Calculated properties

tetragonal Os<sub>2</sub>MgO<sub>6</sub> (P4<sub>2</sub>/mnm)
functional: r2SCAN
largest local moment: 1.03 Bohr magnetons
J<sub>s</sub>: 0.00 T
energy of the lowest non-ferromagnetic order relative to the ferromagnetic state: -145 meV per magnetic atom

trigonal VMg<sub>4</sub>O<sub>5</sub> (P-3m1)
functional: HSE06
computed bandgap: 3.11 eV

trigonal AuRu<sub>3</sub>Sc (P-3m1)
functional: r2SCAN
enthalpy of formation: -0.12 eV per atom

LiVMo2N4 (Pnnm)
functional: r2SCAN
V/N: 9.3 Å³/atom

orthorhombic MgY<sub>2</sub>O<sub>4</sub> (Pbca)
functional: r2SCAN
computed bandgap: 4.25 eV

hexagonal KRbS<sub>2</sub> (P-62m)
functional: derived from G0W0 from HSE06
band gap increase from HSE06 to G0W0: 1.66 eV

trigonal LaLi<sub>3</sub>As<sub>2</sub> (P-3m1)
functional: r2SCAN+rVV10
shear modulus G: 43 GPa
E-modulus: 103 GPa

Sc2TaS5 (P-1)
functional: r2SCAN+rVV10
enthalpy of formation: -1.80 eV per atom

tetragonal Ti<sub>3</sub>Mn<sub>2</sub>N<sub>3</sub> (I4/mmm)
functional: r2SCAN
largest local moment: 2.61 Bohr magnetons
J<sub>s</sub>: 0.00 T
magnitude of the spin polarization at the Fermi level: 0.00 %
energy of the lowest non-ferromagnetic order relative to the ferromagnetic state: -155.7 meV per magnetic atom

tetragonal InMg<sub>2</sub>CuTe<sub>4</sub> (I-42m)
functional: HSE06
computed bandgap: 1.75 eV

magnesium metasilicate post-perovskite (Cmcm)
functional: r2SCAN
ε<sub>∞</sub> (r2SCAN): 3.18
experiment: MgSiO3 (Pbca): electronic permittivity 2.76 (along a, 60 K, polarised infrared reflectance)

tetragonal GaCu<sub>3</sub>Mn<sub>6</sub> (P4/nmm)
functional: r2SCAN
enthalpy of formation: -0.13 eV per atom